Computed values

In the lab, unstrained HfSiO4 (amorphous) shows a band gap of 6.0 eV. hybrid DFT (HSE06) gives reidite-type hafnium orthosilicate (-2.4% (110) biaxial strain) a computed electronic band gap of 6.74 eV.
Experiment gives YN (Fm-3m) a band gap of 1.5 eV. revPBE0 predicts that yttrium mononitride [P6₃/mmc, #194] has a computed electronic band gap of 2.46 eV.
optB88-vdW predicts that SrCaGe₂Se₄ [P2/m, #10] (+1.2% (001) biaxial strain) has a computed electronic band gap of 1.31 eV.
Experiment gives InGa3N4 (alloy, P63mc) a band gap of 2.55 eV (film, 105 nm, 295 K, optical transmission). DD-r2SCANH gives InGa₃N₄ [Amm2, #38] (-2% (001) biaxial strain) a computed electronic band gap of 2.11 eV.
r2SCAN0 predicts that Sr₆SnPbNF [F4̄3m, #216] has a computed electronic band gap of 1.13 eV.
In the lab, Ba2LaBiO6 (C2/m) shows an optical gap of 1.77 eV (monoclinic double perovskite, powder, diffuse reflectance). SG4 gives Ba₂LaBiO₆ [C2/m, #12] a computed electronic band gap of 2.19 eV.
AM05 gives Hf2Ta2CN3 [Pmmm] a computed electronic band gap of 0.00 eV.
hybrid DFT (HSE06) predicts that In₃Ga₃AlP₇ [R3m, #160] has a computed electronic band gap of 1.80 eV.
hybrid DFT (HSE06) gives sodium gallate [I4̄2d, #122] a computed electronic band gap of 4.53 eV.
In the lab, GeO2 (rutile, P42/mnm) shows a band gap of 4.68 eV. DFT (r2SCAN) gives germania [I4₁/amd, #141] a computed electronic band gap of 3.18 eV.
hybrid DFT (HSE06) predicts that MgHf₂In₃ [P4/mmm, #123] has a computed electronic band gap of 0.00 eV.
hybrid DFT (HSE06) predicts that GaAl₄Sb₃As₂ [R3m, #160] has a computed electronic band gap of 0.61 eV.